DFT results

## Mg1 Ru4 Sn3 (R3, rhombohedral)
r2SCAN results
magnetic moment per atom: 0.0 Bohr magnetons per atom

## BeO (Fm-3m)
HSE06 results
calculated E_gap: 10.3 eV
observed: BeO (wurtzite, P63mc): band gap = 10.6 eV

## Ga1 In1 Ni1 S4 (P3m1, trigonal)
r2SCAN results
formation energy from the elements: -0.7 eV per atom

## Ca1 Mg2 N2 (P3̄m1, trigonal)
HSE06 results
atomic volume: 13 Å³/atom

## Be1 Fe1 N2 (I4̄2d, tetragonal)
r2SCAN results
formation energy from the elements: -0.4 eV per atom

## KLiSO4 (P63)
PBE results
atomic volume: 15 Å³/atom
observed: volume = 14.12 Å³/atom (diffraction)

## Cs2 O3 Th1 (Immm, orthorhombic)
r2SCAN+rVV10 results
ρ: 6.74 g/cc
cohesion energy: 5.34 eV per atom
observed: Cs2 O3 Th1 (cubic): density = 6.349 g/cm³ (theoretical (X-ray) density)

## As1 B1 (P6₃mc, hexagonal)
HSE06 results
calculated smallest valence-to-conduction band separation at the same k-point: 3.24 eV
observed: As1 B1 (zinc blende, F-43m): smallest direct gap = 4.12 eV (300 K, spectroscopic ellipsometry)

## Cs2 Fe1 Ga1 S4 (C2, monoclinic)
HSE06 results
calculated E_gap: 3.0 eV

## In1 Ti3 (Fm3̄m, cubic)
r2SCAN results
ρ: 5.87 g/cc
energy relative to competing phases: 55 meV atom⁻¹
cohesion energy: 4.25 eV per atom
density of states at the Fermi level: 0.84 per eV per atom

## ScTi6Cl14 (P1)
r2SCAN+U+rVV10 results
formation energy from the elements: -1.9 eV per atom

## Ca1 N2 W1 (P6₃/mmc, hexagonal)
r2SCAN results
magnetic moment per atom: 0.0 Bohr magnetons per atom